Task: estimate the r2SCANh result for CdZnHg2Se3Te [Cm].
Answer: volume 28.9 Å³/atom

Task: estimate the rev-vdW-DF2 result for Li4NCl [R-3m] (+0.5% biaxial strain in the (0001) plane).
Answer: energy relative to the unstrained cell 0.208 meV/atom and mean in-plane stress, positive in tension 0.514 GPa

Task: estimate the HSE result for Cd5Sn3Se8 [R-3m].
Answer: calculated band gap 0.00 eV

Task: estimate the vdW-DF2 result for RhSn2 [Fm-3m].
Answer: volume 24.6 Å³/atom
As measured, RhSn2 (I4/mcm) has a volume of 19.37 Å³/atom (diffraction).

Q: What does r²SCAN give for Rb2CaCl2I2 [I4/mmm] (+1% (001) biaxial strain)?
A: The volume is 39.0 Å³/atom.

Task: estimate the BLYP result for Co2NiSn4 [R-3m].
Answer: volume 20.0 Å³/atom

Task: estimate the MACE-MPA-0+D3(BJ) (machine-learned potential) result for Na3TeO3F3 [R3] (under an applied pressure of 6 GPa).
Answer: lowest optical phonon at the zone centre (negative if imaginary) 140.9 cm⁻¹

Task: estimate the LDA result for SrYAlGa3 [R3m].
Answer: density of states within about 0.4 eV of the Fermi level 0.484 states/eV per atom and energy of mixing from SrYAl4 and SrYGa4 in the F-43m structure -11.76 meV/atom

Q: What does EV93 give for Al2PAs [P3m1]?
A: The calculated smallest direct gap is 2.310 eV.

Q: What does r2SCAN+rVV10 give for InGaSe2 [Cm]?
A: The formation energy is -0.60 eV/atom.

Task: estimate the GGA-PBEsol result for InLaCuGa2 [I-4m2].
Answer: elastic constant C33 142.7 GPa, elastic constant C44 57.68 GPa, Drude plasma energy (mean over directions) 4.245 eV, Drude plasma energy (in the basal plane) 4.397 eV, Drude plasma energy (along c) 3.924 eV and resistivity times mean free path, ρλ (mean over directions) 19.85 10⁻¹⁶ Ω m²

Task: estimate the N12 result for BaSr3Ag4Se6 [Cm].
Answer: volume 25.8 Å³/atom

Q: What does HSE12s give for Cu10InSn [C2/m]?
A: The volume is 13.7 Å³/atom.

Q: What does r²SCAN give for Cd2SeS [P-4m2] (m/n superlattice, m = 1, n = 1)?
A: The lattice thermal conductivity across the c axis at 300 K is 9.395 W/(m K) and the lattice thermal conductivity along the c axis at 300 K is 9.267 W/(m K).

Q: What does HSE06+BSE give for monoclinic fergusonite LuNbO4 (+2% (001) biaxial strain) (remark: doubtful)?
A: The binding energy of the lowest direct exciton is 0.836 eV, the energy of the lowest bright exciton is 4.880 eV and the refractive index at 589 nm with excitons is 2.217.

Task: estimate the HSE result for InGa3P4 [P3m1].
Answer: volume 21.7 Å³/atom

Task: estimate the LAK result for HfTi2Mo [Immm] (same cell size and shape as HfTi2Cr).
Answer: calculated band gap 0.00 eV

Task: estimate the GAM result for NaAlSi [P-6m2].
Answer: volume 24.3 Å³/atom
In experiments on NaAlSi (P4/nmm), the volume is 21.03 Å³/atom (diffraction).

Q: What does LDA give for TiWSeTe3 [P3m1]?
A: The volume is 23.1 Å³/atom.

Task: estimate the LDA result for ScBi2AsSe4Te2 [Cm].
Answer: calculated band gap 0.35 eV

Task: estimate the Stillinger-Weber (force field) result for Cd6SSe2Te3 [P3m1].
Answer: shear modulus (Hill average) 24.89 GPa, Young's modulus (Hill average) 63.67 GPa, elastic constant C11 81.31 GPa, elastic constant C12 32.07 GPa, elastic constant C13 29.12 GPa and elastic constant C33 88.85 GPa

Task: estimate the EAM (force field) result for Ti3Mo2 [R-3m] (+2% (0001) biaxial strain).
Answer: energy relative to the unstrained cell 12.64 meV/atom and mean in-plane stress, positive in tension 5.893 GPa

Task: estimate the r²SCAN result for YTaN2 [P63/mmc] (same cell size and shape as ScTaN2).
Answer: mean distance to the nearest neighbour 2.183 Å and mean distance from the Y site to its 6 nearest neighbours 2.256 Å

Q: What does LDA give for TaS2H [R3m] (remark: without LO-TO splitting)?
A: The highest zone-center phonon is 1540 cm-1.